Simulation summary

Formula & Space group & Case & Theory & Volume per atom [A^3/atom] & measured \\
\hline
Na2Ba2UO2S4 & P-1 & - & r2SCAN+D3(BJ) & 22.9 & volume = 22.92 Å³/atom (100 K, diffraction) \\
Na2BaSiSe4 & I-42m & - & r²SCAN & 28.1 & - \\
Ba2Y2Ge2O & I4/mmm & - & MACE-MPA-0+D3(BJ) (machine-learned potential) & 26.8 & - \\
Pt2Si3 & P6_3/mmc & uniaxially strained by -0.5% along [11-20] & GGA-PBEsol & 15.8 & - \\
BaOsF6 & R-3m & 10 GPa & SevenNet-l3i5 (machine-learned potential) & 13.5 & - \\
AlAsSSe3 & P1 & - & GGA-PBEsol & 25.3 & - \\
NbRuCo & P6_3/mmc & - & BEEF-vdW & 14.0 & - \\
ordered BiSbSe1.5Te1.5 & Pm & - & GGA-PBEsol & 29.1 & - \\
ReMn2Ga & Fm-3m & - & AM05 & 12.0 & - \\
ordered Hf0.25Zr0.75Si0.5Ge0.5 & Pm & - & rev-vdW-DF2 & 18.3 & - \\
Hf3S4Te2 & P3m1 & - & rev-vdW-DF2 & 24.5 & - \\
AgAuSrO2 & C2/c & - & r²SCAN & 17.7 & - \\